Simulation summary

## AlAu2, (110) slab, about 8 Å thick, with Mg for the outermost Al
HSE06 results
remark: doubtful
DOS within ~0.2 eV of EF: 0.260 states/eV per atom

## Al2O3 (space group C2/c), (010) surface, 11.5 Å film
sX-LDA results
electron affinity (EA): 3.52 eV
expt.: Al2O3 (phase not stated): electron affinity = 1 eV

## AuAgCu2 (space group Pmmm), neutral Ag-on-Cu antisite, 32-atom cell, from the pure elements
optPBE-vdW results
remark: doubtful: it includes the strain energy of another functional's geometry
formation energy: 0.36 eV

## Hg2Cd4SSe5 (space group R3), neutral V_Cd defect (site 1 of 2), 24-atom cell, from the pure elements
SevenNet-l3i5 (machine-learned potential) results
formation energy: 2.64 eV

## Ni11YSi (space group C2/m), neutral Si_Ni defect (next to 12 Ni, 1 Si and 1 Y), 26-atom cell
PBEsol results
remark: doubtful
total spin magnetic moment of the cell: 0.000 Bohr magnetons

## Pd2P (space group Cmc21), (110) surface, 7.9 Å film
BEEF-vdW results
remark: doubtful: the cells may differ in a second way, such as a distortion that only some of them made, so their differences needn't come from the stated change
WF: 5.01 eV

## RbNa2NiO2 (space group I4/mmm), (100) surface, 9.3 Å film
r²SCAN results
electron affinity (EA): 1.53 eV

## In6TeSeF14 (space group Cm)
GW (G0W0@r2SCAN) results
theoretical electronic band gap: 4.68 eV

## Zn4Se3Te (space group I-42m)
SevenNet-l3i5 (machine-learned potential) results
volume: 25.0 Å^3/atom

## Pt2Ti (space group Immm), (010)-oriented surface, 7.5 Å film
r2SCAN+SOC results
DOS within ~0.2 eV of EF: 1.079 states/eV per atom

## chalcopyrite SnZnAs2, Ga_Sn defect, 1 in 8
MACE-MPA-0 (machine-learned potential) results
substitutional energy: -0.32 eV

## SnZnCu2SeTe3 (space group Cm)
r²SCAN results
DOS within ~0.2 eV of EF: 0.058 states/eV per atom

## Ni2HfSi2 (space group I4/mmm), Ru_Hf defect, 1 in 5
r2SCAN+SOC results
remark: doubtful: it includes the strain energy of another functional's geometry
substitutional energy: 3.04 eV

## Cu3NiPt (space group Imm2), (010)-oriented surface, 3.5 Å film
MACE-MPA-0 (machine-learned potential) results
specific surface energy: 1.59 J m⁻²

## AlIrLa (space group P-62m), (10-10)-oriented surface, 12.2 Å film
r²SCAN results
DOS within ~0.2 eV of EF: 0.672 states/eV per atom

## Al6BAs7 (space group R3m), neutral V_As defect (site 4 of 7), 56-atom cell
PBEsol results
largest on-site spin moment: 0.082 Bohr magnetons

## RuTi2Si2 (space group P4/mbm), (100)-oriented surface, 9.2 Å film
PBEsol results
DOS within ~0.2 eV of EF: 0.704 states/eV per atom

## Zn4Cd2STeSe4 (space group Cm)
HSE06 results
E_f: -0.77 eV/atom

## AlIn2As3 (space group C2221), (110)-oriented surface, 16.9 Å film
HISS results
electron affinity (EA): 3.63 eV

## BaSO4 (space group Pnma), (001)-oriented surface, 7.1 Å film
HSE12 results
theoretical lowest direct bandgap: 7.258 eV

## Zn2PbSrO2S2 (space group P3m1)
TASK results
average electron effective mass: 0.34 m_0

## Al3Ga3InSb7 (space group P1), neutral Al_Sb defect (site 1 of 7), 28-atom cell
r²SCAN results
average outward breathing displacement of the defect's nearest neighbours: -0.071 Å
largest displacement magnitude among host-lattice atoms: 0.165 Å

## ZnCuY2As2O2 (space group P-4m2), neutral V_Zn defect, 32-atom cell, from the pure elements
r²SCAN results
formation energy: 1.94 eV

## PtHfSi (space group Pnma), Ir_Pt defect, 1 in 8
r2SCAN+rVV10 results
remark: doubtful: it includes the strain energy of another functional's geometry
substitutional energy: 0.07 eV

## ZrSSe (space group Cmc21)
GW (G0W0@PBEsol) results
theoretical electronic band gap: 1.38 eV
expt.: ZrSSe (alloy, P-3m1): band gap = 1.32 eV (optical absorption)

## InZnSr4 (space group P4/mmm)
HSE06 results
remark: doubtful: it includes the strain energy of another functional's geometry
E_f: -0.21 eV/atom

## Na4Ag2PSb (space group Amm2)
B1WC results
theoretical largest gap near EF: 1.290 eV
theoretical energy gap between occupied and unoccupied states: 1.290 eV

## NiPtTa4 (space group P4/mcc), (101)-oriented surface, 7.8 Å film
HSE06 results
DOS within ~0.2 eV of EF: 0.642 states/eV per atom

## D019 InTi3, Pb_Ti defect, 1 in 18
r²SCAN results
substitutional energy: 0.73 eV

## AlGa7As7Sb (space group R3m), neutral Al_i defect, 48-atom cell
r²SCAN results
largest displacement magnitude among host-lattice atoms: 2.567 Å

## Heusler AlNi2V, (110)-oriented surface, 10.1 Å film
r²SCAN results
DOS within ~0.2 eV of EF: 0.838 states/eV per atom

## Hg2Cd2MgSe5 (space group I-4m2), (100)-oriented surface, 6.5 Å film
WC results
specific surface energy: 0.37 J m⁻²